Calculated properties

When ZnO (uniaxially strained by +1% along [112̄0], zero transverse strain) is calculated with DFT-PBEsol (remark: without LO-TO splitting), the highest Γ-point phonon frequency is 525 cm⁻¹. Measurements on ZnO (P63mc) find a highest zone-centre phonon of 552 cm⁻¹ (the silent B1 mode, at 10 K, by inelastic neutron scattering, on a single crystal).
When InGaP₂ (P3m1) (biaxial ε_∥ = -0.8%, (0001) plane) is calculated with DFT-PBEsol (remark: without LO-TO splitting), the highest Γ-point phonon frequency is 356 cm⁻¹. Experimentally, unstrained InGaP2 (alloy, F-43m) has a highest zone-centre phonon of 372 cm⁻¹ (infrared transmission).
When Y4CdAs4S (R3m) is calculated with DFT-PBE (remark: without LO-TO splitting), the highest Γ-point phonon frequency is 311 cm⁻¹.
When K₂BaMgP₂O₈ (P3̄m1) is calculated with DFT-PBEsol, the static ε_r is 14.6.
We ran PET-OMat-S (machine-learned potential) on Pt₃CoAl₄ (R3) and found that its isotropic shear modulus μ (Hill approximation) is 75.05 GPa, its Young's modulus (Voigt–Reuss–Hill average) is 197.0 GPa, its elastic tensor component C11 is 281.3 GPa, its elastic tensor component C12 is 129.4 GPa, its elastic tensor component C13 is 121.7 GPa and its elastic tensor component C33 is 268.9 GPa.
When MgScGaO₄ (R3m) (+1.6% biaxial (0001) strain at constant perpendicular cell length) is calculated with DFT (LDA), the directional harmonic mean hole mass ⟨1/m_h*⟩⁻¹ is 1.419 m0.
We ran GW (G₀W₀@PBE) on rutile GeO₂ (P4₂/mnm) (biaxial ε_∥ = -0.5%, (001) plane) and found that its calculated direct band gap is 3.700 eV. When unstrained GeO2 (rutile, P42/mnm) is measured, the band gap is 4.68 eV (10 K, optical absorption).
When Hf₅NbN₆ (P2/m) is calculated with DFT-PBEsol, the ⟨d_NN⟩ (Nb site, 6-fold coordination) is 2.262 Å.
We ran PET-OMat-S (machine-learned potential) on HfZr₂NbSi₄ (Pmm2) and found that its atomic volume is 17.6 Å^3/atom.
We ran DFT-PBEsol on Ba₂H₃NO₆ (P6̄2m) and found that its frequency of the lowest Γ-point optical mode (negative values denote imaginary frequencies) is -47.32 cm⁻¹, its mean clamped-ion dielectric constant is 2.979, its directionally averaged long-wavelength refractive index is 1.726 and its optical birefringence (extraordinary minus ordinary) is -0.052. As measured, it has a size of the birefringence of 0.08 (at 589.6 nm, retardation in a polarizing microscope).
When Mg₂Zn₅O₇ (R3m) (biaxial ε_∥ = -0.5%, (101̄0) plane) is calculated with DFT (r2SCAN), the calculated direct band gap is 1.467 eV.
When RuCoSi₂ (P2₁) (biaxial ε_∥ = -4.5%, (001) plane) is calculated with DFT-PBEsol, the density of states within about 0.2 eV of the Fermi energy is 0.676 states/eV per atom, the E(ε) − E(0) is 55.78 meV per atom and the half-trace of the in-plane stress tensor (compression negative) is -18.07 GPa.
When GeSiN2O (P21) (+2.25% biaxial strain in the (100) plane) is calculated with DFT-PBEsol, the calculated direct band gap is 3.237 eV.
When GaP is calculated with PET-OMat-S (machine-learned potential), the isotropic shear modulus μ (Hill approximation) is 49.92 GPa, the Young's modulus (Voigt–Reuss–Hill average) is 122.6 GPa, the elastic tensor component C11 is 122.1 GPa, the elastic tensor component C12 is 51.54 GPa, the elastic tensor component C44 is 63.02 GPa and the Poisson's ratio ν_H in the Hill approximation is 0.228. Measurements on it find a shear modulus of 56.5 GPa, a Young's modulus of 140 GPa, a C11 of 141.2 GPa (zincblende, single crystal, 300 K, n-type, 1-8e16 cm-3), a C12 of 62.03 GPa (zinc blende, 300 K), a C44 of 71.6 GPa (293 K) and a Poisson's ratio of 0.305 (298 K).
We ran MACE-MPA-0 (machine-learned potential) on ScInN₂ (C2/m) (biaxial ε_∥ = +1.5%, (001) plane) and found that its atomic volume is 12.4 Å^3/atom.
When TiIrGe2 (Pmn21) is calculated with DFT-PBE, the atomic volume is 16.5 Å^3/atom.
When InAlSb₂ (P3m1) is calculated with CHGNet 0.3.0 (machine-learned potential), the atomic volume is 33.2 Å^3/atom.
When Pb₄CdSeTe₄ (R3m) is calculated with GFN1-xTB (tight binding) (remark: without LO-TO splitting), the highest Γ-point phonon frequency is 168 cm⁻¹.
When Ga₅AlN₂P₄ (Cm) is calculated with HSE06@PBE, the calculated band gap is 1.09 eV.
When YGaN2 (I41/amd) is calculated with SevenNet-l3i5 (machine-learned potential), the formation energy is -0.83 eV per atom.
We ran rev-vdW-DF2 on Sn₃SO₆ (Cmcm) (constrained to the Pb₃SO₆ lattice) (remark: doubtful) and found that its directional harmonic mean hole mass ⟨1/m_h*⟩⁻¹ is 4.159 m0.
We ran DFT-PBEsol on PtAl₂ (P3̄m1) and found that its density of states within about 0.2 eV of the Fermi energy is 0.343 states/eV per atom.
We ran DFT-PBEsol on ScOCl (P4/nmm) and found that its atomic volume is 16.4 Å^3/atom.
We ran DFT (LDA) on InGa₂PBi₂ (I4̄m2) and found that its density of states within about 0.2 eV of the Fermi energy is 0.123 states/eV per atom, its isotropic shear modulus μ (Hill approximation) is 22.30 GPa, its Young's modulus (Voigt–Reuss–Hill average) is 58.58 GPa, its elastic tensor component C11 is 81.31 GPa, its elastic tensor component C12 is 35.02 GPa and its elastic tensor component C13 is 40.51 GPa.